DFT results

MgSiO3 (magnesium metasilicate) (C2/m) | rigid-ion Morse (force field) (remark: without LO-TO splitting) | top optical phonon: 924 cm⁻¹ [observed: MgSiO3 (R-3): highest zone-centre phonon 802 cm⁻¹ (powder, 293 K, Raman spectroscopy)]
NaCuMgSnSe4 (I-4) | vdW-DF-C09 | energy of formation: -0.6 eV per atom
4H-tin(IV) sulfide | r2SCAN+rVV10 (remark: without LO-TO splitting) | top optical phonon: 362 cm⁻¹ [observed: SnS2 (P-3m1): highest zone-centre phonon 339 cm⁻¹ (single crystal, room-temperature far-infrared reflectivity)]
Mo2AlRh (Cmmm) | DFT (PBEsol) (remark: doubtful) | density of states within about 0.2 eV of the Fermi level: 0.678 states/eV per atom | mean Fermi velocity: 4.513 10⁵ m/s
In4NAs3 (Pmm2) | hybrid DFT (HSE06) | density of states within about 0.2 eV of the Fermi level: 0.019 states/eV per atom
Cd2Zn2S3Se (Cmm2) | DFT (LDA) (remark: without LO-TO splitting) | top optical phonon: 306 cm⁻¹
Al2Se3 (aluminium selenide) (Cc), biaxial ε∥ = +2%, (001) plane | DFT (r2SCAN) | energy relative to the unstrained cell: 3.815 meV/atom | mean in-plane stress, positive in tension: 1.136 GPa
PtCu2Al2 (Cm) | EAM (force field) | shear modulus (Hill average): 38.27 GPa | Young's modulus (Hill average): 103.9 GPa | Poisson's ratio (Hill average): 0.358 | longitudinal speed of sound in a polycrystal: 4.368 km/s | transverse speed of sound in a polycrystal: 2.056 km/s | elastic Debye temperature: 287.2 K
HfIrGe (P-6m2) | optB88-vdW (remark: without LO-TO splitting) | top optical phonon: 233 cm⁻¹
ZnInGaS4 (I-4) | hybrid DFT (HSE06) | highest zone-centre vibration of the computed cell: 350.1 cm⁻¹
ordered Ga0.5Al0.5As0.25Sb0.75 (P3m1), biaxial ε∥ = +2%, (11-20) plane | DFT (r2SCAN) | lattice constant a: 4.314 Å | lattice constant c: 14.35 Å | density: 4.618 g/cm³ | mean distance to the nearest neighbour: 2.607 Å | shortest distance from Al to its first shell of neighbours: 2.651 Å | longest distance from Al to its first shell of neighbours: 2.720 Å
InTlBi2 (I-42d) | SevenNet-0 (machine-learned potential) | energy of formation: 0.1 eV per atom